Sc2RuAu [Pm-3m] | PBEsol | ΔE_f: -0.73 eV/atom
Hf3ZrS5Te3 [P3m1], (0001)-plane biaxial strain: +1.6% | rev-vdW-DF2 | V/N: 25.5 Å^3/atom
LuScCu2O2Se2 [P4mm], -4.5% [110] uniaxial strain | RS-DDH | calculated bandgap: 2.05 eV
SnZnSe2 [P63mc] | HSE06 | calculated lowest direct band-gap energy E_dir: 1.160 eV | hole conductivity effective mass (directional harmonic mean): 0.368 m₀
Au4InGaAl2S8 [Amm2] | TASK | hole conductivity effective mass (directional harmonic mean): 0.526 m₀
In2PbFeCl6 [R-3], -0.8% uniaxial strain along [11-20] | MACE-MPA-0 (machine-learned potential) | strain energy: 0.097 meV per atom | σ_uniaxial (tensile > 0): -0.127 GPa
Ti5Al2C3 MAX phase, ε = +2% along [11-20], all other strain components zero | r2SCAN | electronic density of states near the Fermi level (within about 0.2 eV): 0.319 states/eV per atom | strain energy: 5.571 meV per atom | σ_uniaxial (tensile > 0): 6.656 GPa
ScTaS4 [P2/m] | rVV10 | V/N: 21.5 Å^3/atom
V6WRu [P4/mmm] | PBEsol | ΔE_f: -0.18 eV/atom
HfS2 [R-3m] | LDA (remark: doubtful: it includes the strain energy of another functional's geometry) | ΔE_f: -1.86 eV/atom
Ta3Fe2Au [P4/mmm] | PBEsol | V/N: 14.9 Å^3/atom
Mg2SiS4 [P-3m1] | r2SCAN | effective mass of electrons: 0.34 m₀
ZrPt7 [Fm-3m] | WC | calculated bandgap: 0.00 eV
Ca3SbBrCl2 [P4/mmm] | PET-MAD-S 1.6+D3(BJ) (machine-learned potential) | ΔE_f: -2.17 eV/atom
BaNi4O7 [P63/m], with the lattice vectors of BaFe4O7 | HSE06 (remark: doubtful) | maximum local spin moment: 1.861 Bohr magnetons
V5Al [C2/m] | SCAN | electronic density of states near the Fermi level (within about 0.2 eV): 1.225 states/eV per atom
W4AlGeC2 [P-6m2] | LDA | electronic density of states near the Fermi level (within about 0.2 eV): 0.559 states/eV per atom
InGeTe4 [Cmc21], under an applied pressure of 1.5 GPa | vdW-DF-cx | electronic density of states near the Fermi level (within about 0.4 eV): 0.495 states/eV per atom
Cs2Ag3FeO4 [Ibam] | r2SCAN | maximum local spin moment: 3.910 Bohr magnetons
Sr4CaZn [P4/mmm] | PET-MAD-S 1.6 (machine-learned potential) | V/N: 44.4 Å^3/atom
Al8N7As [Fmm2] | PBEsol (remark: doubtful) | ⟨ε_∞⟩: 5.736 | directionally averaged long-wavelength refractive index: 2.395
Ti3Si2O [C2/m] | r²SCAN+D3(BJ)-ATM | calculated bandgap: 0.00 eV
Hg3Cd3SSe5 [P3m1] | HSE06 | calculated bandgap: 0.55 eV
C7H12Cl6N6O6 [C2] | rVV10 | V/N: 11.7 Å^3/atom; vs expt.: volume = 12.30 Å³/atom (295 K, diffraction)